Computed values

| crystal | symmetry | case | method | remark | result | expt. |
|---|---|---|---|---|---|---|
| ordered Cd0.125Hg0.25Zn0.625S | #6 | - | LDA | - | energy of formation -0.68 eV/atom | - |
| FeLa2O6V | #123 | - | vdW-DF-cx | - | density of states within about 0.2 eV of the Fermi level 0.423 states/eV per atom; spin polarisation near the Fermi level 9.05 %; largest spin moment on one atom 2.772 μB | - |
| Ba2LaTaO6 | Pmm2 | at 2 GPa | mBJ | - | calculated band gap 4.06 eV | - |
| CeCu2Ge2 | #139 | biaxially strained by +0.75% in the (001) plane | PET-OMat-S (machine-learned potential) | - | energy relative to the unstrained cell 0.797 meV/atom; mean in-plane stress, positive in tension 0.918 GPa | - |
| C15 NbCr2 | Fd-3m | +2% biaxial strain in the (111) plane | PBE | - | lattice constant a 6.985 Å; density 7.685 g/cm³; mean distance to the nearest neighbour 2.571 Å; shortest distance from Nb to its first shell of neighbours 2.842 Å; longest distance from Nb to its first shell of neighbours 3.050 Å; strain normal to the (111) plane -2.169 % | unstrained NbCr2 (Fd-3m): density 7.76 g/cm³; unstrained NbCr2 (Fd-3m): a = 6.99 Å |
| In2PAs | I-42d | +2.4% biaxial strain in the (100) plane | PBE | - | calculated band gap 0.00 eV | - |
| Ga4AlP5 | R3m | - | r2SCAN | - | calculated smallest direct gap 2.087 eV | - |
| kappa-AlCFe3 | - | - | PBE | - | density 6.487 g/cm³; mean distance to the nearest neighbour 2.032 Å; lattice constant a 3.753 Å; mean distance from the Fe site to its 2 nearest neighbours 1.877 Å | a = 3.758 Å (CaTiO3 type) |
| FeMgO3 | #148 | uniaxial strain ε = -1% along [0001] | PBEsol | - | net moment 0.40 μB/atom | - |
| B-phase O2V | - | - | AM05 | - | calculated band gap 0.00 eV | band gap 0.6 eV (give or take 0.1, in a phase that strain holds, at an unstated temperature, by infrared spectroscopy and ellipsometry, on a twinned crystal) |
| C7Ta6W | #12 | - | MACE-MPA-0 (machine-learned potential) | without LO-TO splitting | top optical phonon 610 cm-1 | - |
| Sb2SeTe2 | - | 2D sheet | PBEsol | - | hole mass (harmonic mean over directions) 0.288 m_e | - |
| MnFe2Ni9 | P-3m1 | - | MEAM (force field) | - | volume 11.3 Å³/atom | - |
| Si2GeSn | P3m1 | - | PBEsol | - | volume 23.9 Å³/atom | - |
| Ni4Ti3Al | Im-3m | - | MACE-MPA-0 (machine-learned potential) | - | shear modulus (Hill average) 23.67 GPa; Young's modulus (Hill average) 67.25 GPa; elastic constant C11 147.1 GPa; elastic constant C12 139.1 GPa; elastic constant C44 61.03 GPa; Poisson's ratio (Hill average) 0.421 | - |
| FePdPt2 | #123 | fixed FePt2Ni cell | LDA | - | calculated band gap 0.00 eV | - |